{"compound": "orthorhombic yttrium ultraphosphate", "measured": "volume = 12.38 Å³/atom (296 K, diffraction)", "method": "r2SCAN", "volume [Å³ per atom]": 12.5}